1. Ti2Sn [P6_3/mmc, No. 194], In on the Sn site, 16.7% In: r²SCAN (remark: doubtful: the average over energy may be far from the value at the Fermi level itself, and can even change the other way) density of states within about 0.4 eV of the Fermi energy 0.758 states/eV per atom
2. BeGePAs [R3m, No. 160]: r²SCAN calculated E_gap 0.0 eV
3. (100)-oriented CaMgH4 surface [P2_1/m, No. 11], 5.8 Å film: LDA surface energy γ 1.2 J m-2
4. In2GaAl2P2As3 [Pm, No. 6]: r²SCAN calculated E_gap 1.3 eV
5. (11-20)-oriented BaSrGa3Al surface [P3m1, No. 156], 6.6 Å film: LDA (remark: doubtful: it includes the strain energy of another functional's geometry) surface energy γ 1.1 J m-2
6. GeSb2Se4 [R3m, No. 160], two-dimensional structure, 1 layer: r²SCAN+rVV10 (remark: doubtful) ionisation energy 5.0 eV
7. InGaPSb [P3m1, No. 156], Te on the P site, under +2% of biaxial strain in the (0001) plane (on the ordered crystal's own axes), 1 in 9: PBE density of states within about 0.4 eV of the Fermi energy 0.190 states/eV per atom
8. (111)-oriented Cu3Au-type Cu3Pt surface, 8.6 Å film: PBE WF 5.0 eV
9. Li3LaCSe [P3m1], (11-20) surface, 10.1 Å film: PBE ionisation energy 2.9 eV
10. (110)-oriented rutile-type silicon dioxide surface, 8.9 Å film: PBEsol ⟨d_NN⟩ 1.736 Å, slab thickness between the outermost nuclei 8.268 Å, closest atom–atom distance 1.677 Å
11. Ge2PbSiN4O2 [P1]: PBEsol (remark: doubtful) formation enthalpy -0.6 eV atom⁻¹
12. (11-20)-oriented GaAlO3 surface [R3c, No. 161], 4.9 Å film: PBE calculated E_gap 1.9 eV; vs observed: GaAlO3 (alloy, R-3c): band gap = 6.45 eV (film, XPS energy-loss onset)
13. lithium gallium oxide (LiGaO2) [P4_12_12, No. 92], (001) facet, 4.8 Å film: LDA E_vac − E_CBM 3.8 eV
14. NiCuAl2 [P4/mmm], (110) surface, 8.3 Å film: PBEsol (remark: doubtful: it includes the strain energy of another functional's geometry) surface energy γ 1.6 J m-2
15. AgP2BiSe6 [R-3, No. 148], two-dimensional structure, 4 layers: r²SCAN+D3(BJ) cleavage energy E_cl 0.3 J m-2
16. (11-20)-oriented RhCo surface [R-3m, No. 166], 3.9 Å film: PET-OMat-S (machine-learned potential) surface energy γ 2.3 J m-2